Simulation summary

| Formula | Space group | Case | Theory | Remark | Result | lab value |
|---|---|---|---|---|---|---|
| Bi4TaO8Cl | P4/mmm | - | r²SCAN | - | enthalpy of formation -1.76 eV per atom | - |
| Bi2CdBa2 | Ibam, no. 72 | - | r2SCAN+rVV10 | - | enthalpy of formation -0.95 eV per atom | - |
| Ba2CoH5 | I4mm | - | r²SCAN | - | maximum local magnetic moment 0.57 Bohr magnetons; magnetisation μ0M 0.00 T; ferromagnetic stabilization energy relative to the lowest competing magnetic order -18 meV per magnetic atom | - |
| Ga6Fe4Mn2Nb | Immm, no. 71 | - | r²SCAN | - | mean atomic volume 13.8 Å³ per atom | - |
| CaSr3SiI4 | C2/m, no. 12 | - | HSE06 | - | calculated lowest direct bandgap 0.78 eV | - |
| CrCa3N3 | Cmcm, no. 63 | - | r²SCAN | - | density 3.30 g/cm3; energy above the convex hull of competing phases -56 meV atom⁻¹; cohesive energy (E_coh) 4.53 eV per atom | - |
| Tl4Ni7P6O24 | Cm, no. 8 | - | r2SCAN+U | the magnetic order is undecided | maximum local magnetic moment 1.73 Bohr magnetons; magnetisation μ0M 0.23 T; ferromagnetic stabilization energy relative to the lowest competing magnetic order -2 meV per magnetic atom | - |
| CrLiGeO4 | Pnma, no. 62 | - | r2SCAN+U | - | total magnetic moment per atom 0.00 Bohr magnetons per atom | - |
| fluorite-type Sn2Pt | Fm-3m, no. 225 | - | PBE | - | mean atomic volume 23.5 Å³ per atom | volume 22.19 Å³/atom (diffraction) |
| ThGdCe6 | I4mm, no. 107 | - | r²SCAN | - | mean atomic volume 29.8 Å³ per atom | - |
| C1b AgMgAs | - | - | HSEsol | - | calculated energy gap 0.13 eV | - |
| BaSrIrH5 | P4/nmm | - | r²SCAN | - | mean atomic volume 15.0 Å³ per atom | - |
| Fe2MnO4 | R3m, no. 160 | - | HSE06 | - | mean atomic volume 10.9 Å³ per atom | Fe2MnO4 (Fd-3m): volume 10.96 Å³/atom (diffraction) |
| FeVO3(OH) | Cc | - | HSE06 | - | enthalpy of formation -1.92 eV per atom | - |
| Ba2PBr | R-3m, no. 166 | - | a fit to the RPA's screening (on r2SCAN's bands) | - | reciprocal screening length 1.16 Å⁻¹ | - |
| MgO | F-43m, no. 216 | - | r2SCAN+U | - | enthalpy of formation -2.90 eV per atom | MgO (Fm-3m): formation enthalpy -601.6 kJ/mol (298 K, microcrystal) |
| AcRb3F6 | P21/c, no. 14 | - | r²SCAN | - | enthalpy of formation -3.50 eV per atom | - |
| HgTeI6 | P1, no. 1 | - | PBE | - | mean atomic volume 49.4 Å³ per atom | - |
| Cd4SrCs | Imm2, no. 44 | - | r²SCAN | - | total magnetic moment per atom 0.00 Bohr magnetons per atom | - |
| GaMnCuSe3 | Cm, no. 8 | - | r²SCAN | - | enthalpy of formation -0.68 eV per atom | - |
| Mn3MgCu2O8 | R-3m, no. 166 | - | PBE | - | enthalpy of formation -1.58 eV per atom | - |
| BaAl2As2O7 | R32 | - | r²SCAN | - | calculated energy gap 4.82 eV | - |
| Al5PtCoLa | Imm2, no. 44 | - | r²SCAN | - | mean atomic volume 17.9 Å³ per atom | - |
| SnTl2Te2 | Cm, no. 8 | nonmagnetic calculation | r2SCAN+rVV10 | - | enthalpy of formation -0.29 eV per atom | - |